Computed values

According to r2SCAN+rVV10, a neutral Te-on-Hf antisite in HfMoSe3Te (P3m1) (24-atom cell, from the pure elements) has a defect formation energy of 3.88 eV.

According to LDA, the (112̄0) face of MoRu (P6̄m2, no. 187) (5.5 Å film) has a density of states N(E) averaged over approximately EF ± 0.2 eV of 1.149 states/eV per atom.

At the MACE-MPA-0+D3(BJ) (machine-learned potential) level, the (010) surface of M-YTaO4 (C2/c) (11.1 Å film) shows a surface formation energy of 1.50 J/m^2.

At the PBEsol level, the (100) face of BrCl₅Cs₂Sn (I4mm, no. 107) (3.7 Å film) shows an EA of 4.00 eV.

At the PET-OMAD-S (machine-learned potential) level, the (110) face of IrSn₂ (Fm3̄m, no. 225) (11.2 Å film) shows a surface formation energy of 0.99 J/m^2.

As measured, AlN (phase not stated) has a band gap of 6.2 eV (extrapolated to 0 K, Varshni fit). At the WC level, AlN (aluminum nitride) (Fm3̄m, no. 225) shows a calculated energy gap of 4.55 eV.

According to MACE-MPA-0 (machine-learned potential), the (11-20) surface of MnFeNi (P3m1) (6.1 Å film) has a surface formation energy of 2.49 J/m^2.

According to r2SCAN, a (0001) surface slab of Ti (titanium) (about 9 Å thick, with Nb for the outermost Ti) has a density of states N(E) averaged over approximately EF ± 0.2 eV of 1.857 states/eV per atom.

According to PBEsol+D3(BJ), a 2D sheet of rhombohedral bismuth selenide (R3̄m, no. 166) (2 layers) has an EA of 4.96 eV.

Measurements on LaOS (Cmce) find a band gap of 2.56 eV (powder, diffuse reflectance). According to HSE06, LaOS (Cmce, no. 64) has a calculated largest spacing between adjacent energy levels near the Fermi level of 2.474 eV and a calculated highest occupied to lowest unoccupied eigenvalue gap of 2.474 eV.

According to PBEsol, Nb₂O₈VW (Cmm2, no. 35) (remark: not the ground state) has a density of states N(E) averaged over approximately EF ± 0.4 eV of 0.385 states/eV per atom, a DOS spin polarization near EF of 12.26 % and a maximum local spin moment of 1.227 μB.

When SiO2 (phase not stated) is measured, the mean surface energy is 0.2577 J/m² (powder, filler surface in air, sum of dispersion and polar components, gravimetric wetting measurement). At the r2SCAN level, the (010) face of SiO₂ (silica) (Pna2₁, no. 33) (10.6 Å film) (remark: doubtful: it includes the strain energy of another functional's geometry) shows a surface formation energy of 2.16 J/m^2.

At the PBE level, a (110) surface slab of GaSb (gallium antimonide) (about 9 Å thick, with P for the outermost Sb) shows a calculated energy gap of 0.32 eV.

According to MACE-MPA-0 (machine-learned potential), the (11-20) surface of Hg2STe (P3m1) (6.6 Å film) has a surface formation energy of 0.07 J/m^2.

According to PBEsol, Mg₂O₆SiSn (R3, no. 146) (remark: doubtful) has a harmonic mean of the directional hole effective masses of 2.078 m_0.

At the PBE+D3(BJ) level, a 2D sheet of InS (indium monosulfide) (P6₃/mmc, no. 194) (4 layers) shows an ionization potential of 5.90 eV.